First-principles data

Pb₃La₄GeO₄ in I4mm, No. 107 | MACE-MPA-0 (machine-learned potential) (remark: without LO-TO splitting) | top optical phonon 458 cm-1
Sc3AlN4 in C2/m, +0.75% biaxial strain in the (001) plane | DFT (PBEsol) | energy relative to the unstrained cell 1.575 meV/atom | mean in-plane stress, positive in tension 3.419 GPa
Li2MgZnAs2 in P-4m2 | HSE06 hybrid DFT | energy of formation -0.73 eV/atom
TiYB₄ in Pmmm, No. 47 | MS-B86bl | density of states within about 0.4 eV of the Fermi level 0.233 states/eV per atom
silicon(IV) sulfide (SiS₂) in Cc, No. 9 | DFT-LDA | calculated band gap 2.51 eV
AuLa₃ in P4/mmm, No. 123 | PET-OMat-S (machine-learned potential) | bulk modulus 31 GPa
AlGa2As2Sb in P3m1 | WC | energy of formation -0.23 eV/atom
HgMnS₂ in P3m1, No. 156, lattice fixed to that of CdHgS₂ | PBEsol+DMFT | largest lasting moment of a d shell in the paramagnet 4.612 μB | largest instantaneous moment of a d shell 4.647 μB
InAl2NAs2 in I-4m2 | DFT (PBEsol) | energy of formation -0.35 eV/atom
Mg₂AsN₃ in Cmc2₁, No. 36 | r2SCAN meta-GGA | volume 12.0 Å³/atom
CaBaGeS₄ in P2₁/m, No. 11 | r2SCAN meta-GGA | hole mass (harmonic mean over directions) 0.798 m_e
ScIn₃O₆ in R3̄, No. 148, lattice fixed to that of Y₃ScO₆ | r2SCAN meta-GGA | static permittivity 18.2
NbIr in P4/mmm, +1.6% biaxial strain in the (110) plane, other dimensions held | r2SCAN meta-GGA | lowest optical phonon at the zone centre (negative if imaginary) 131.9 cm⁻¹
bixbyite aluminium oxide | r2SCAN meta-GGA (remark: without LO-TO splitting) | top optical phonon 824 cm-1; vs experiment: Al2O3 (corundum, R-3c): highest zone-centre phonon 751 cm⁻¹ (ceramic, Raman backscattering)
MgSrC₂O₆ in R3̄, No. 148, under biaxial strain of -2% in the (0001) plane | DFT (PBEsol) | energy relative to the unstrained cell 5.342 meV/atom | mean in-plane stress, positive in tension -3.748 GPa
Sc₂CuAuO₄ in P6̄m2, No. 187, at a pressure of 4 GPa | DFT (PBEsol) | lowest optical phonon at the zone centre (negative if imaginary) 42.82 cm⁻¹
HgCd₂SeS₂ in Imm2, No. 44 | r²SCAN+D3(BJ) | volume 26.3 Å³/atom
Ti2NbGe3 in P-6m2 | MACE-MPA-0 (machine-learned potential) (remark: without LO-TO splitting) | top optical phonon 212 cm-1
cubic Laves phase Ni₂Y, parent lattice: CmNi2 | PBEsol+DMFT | largest lasting moment of a d shell in the paramagnet 0.043 μB | largest instantaneous moment of a d shell 1.020 μB | mass enhancement of the quasiparticles 1.231
ordered Ga₀.₂Al₀.₈As in Imm2, No. 44 | GFN1-xTB (tight binding) | lowest optical phonon at the zone centre (negative if imaginary) 53.45 cm⁻¹
Mn3Pt2 in P4/mmm, +2% uniaxial strain along [100], other dimensions held | DFT (PBEsol) (remark: not the ground state; doubtful) | lowest optical phonon at the zone centre (negative if imaginary) 49.67 cm⁻¹
Mn₂CaP₂ in P3̄m1, No. 164, -1.5% axial strain in the [0001] direction | DFT (PBEsol) (remark: without LO-TO splitting) | top optical phonon 407 cm-1
Pt3SSe5 in R3 | rVV10 | density of states within about 0.4 eV of the Fermi level 0.259 states/eV per atom
ZnHgIn2F10 in P-1 | r2SCAN meta-GGA (remark: without LO-TO splitting) | top optical phonon 571 cm-1